DFT results

Within r2SCANh, johachidolite AlCaB3O7 is found to have a volume per atom of 8.4 Å³ per atom. Measurements on AlCaB3O7 (Cmme) find a volume of 8.51 Å³/atom (diffraction). The (10-12) surface of hexagonal RhB (rhodium monoboride) in P63/mmc was studied in r2SCAN meta-GGA (remark: on (10−12), nearest to B and Rh), where its dissociation barrier of adsorbed H2O (r2SCAN) equals 0.54 eV, its final-state energy for H2O dissociation onto adjacent sites (r2SCAN) equals -1.08 eV and its r2SCAN transition-state energy for H2O dissociation equals -0.025 eV.